{"formula": "2H-GaS", "case": "2D form, 1 layer", "xc": "rev-vdW-DF2", "EA [eV]": 4.0}
{"formula": "InAl5As6", "sg": "P-3m1", "case": "Si substituting for As (site 2 of 3), 1 in 18", "xc": "r2SCAN+D3(BJ)", "N(E) within ~0.4 eV of EF [states/eV per atom]": 0.236}
{"formula": "ordered Ge₁.₅Si₁.₅N₄", "sg": "C2, #5", "case": "Ga incorporated on the Ge sublattice (site 1 of 2), 1 in 6", "xc": "PBE+D3(BJ)", "remark": "doubtful: it includes the strain energy of another functional's geometry", "energy of substitution [eV]": 0.8}
{"formula": "Ti₂Na₂Sb₂O", "sg": "I4/mmm, #139", "xc": "GGA-PBEsol", "unit cell dimension a [Å]": 4.089, "unit-cell edge length c [Å]": 16.73, "lab value": "a = 4.153, c = 16.56 Å (diffraction)"}
{"formula": "MnNa₃CAsO₇", "sg": "P2₁/m, #11", "xc": "optB86b-vdW", "largest local spin magnetic moment μ_spin [Bohr magnetons]": 4.452}
{"formula": "Ni₂PtCoSi₄(001) surface", "sg": "P2₁/m, #11", "case": "7.7 Å film", "xc": "GGA-PBE", "electron work function [eV]": 5.2}
{"formula": "ordered Ga₀.₅Al₀.₅", "sg": "R-3m, #166", "case": "Sn incorporated on the Al sublattice, 1 in 16", "xc": "GGA-PBE", "remark": "doubtful", "energy of substitution [eV]": 0.5}
{"formula": "antifluorite Mg2Ge", "sg": "Fm-3m", "xc": "HSEsol", "calculated smallest direct gap [eV]": 1.701, "lab value": "smallest direct gap 1.64 eV (antifluorite, E0 transition at k = 0, tentative assignment, electroreflectance)"}
{"formula": "δ-TiH₂", "case": "W incorporated on the Ti sublattice, 1 in 16", "xc": "revTPSS", "N(E) within ~0.4 eV of EF [states/eV per atom]": 0.456}
{"formula": "Mo3InTe3", "sg": "P63/m", "case": "(0001) surface, 11.5 Å film", "xc": "r²SCAN", "electron work function [eV]": 4.7}
{"formula": "RuVN(100) surface", "sg": "I-4m2, #119", "case": "8.1 Å film", "xc": "MACE-MPA-0 (machine-learned potential)", "surface energy per unit area [J m-2]": 1.4}
{"formula": "ordered Si₁.₅Ge₀.₅C(100) surface", "sg": "Imm2, #44", "case": "7.8 Å film", "xc": "GGA-PBEsol", "EA [eV]": 5.0}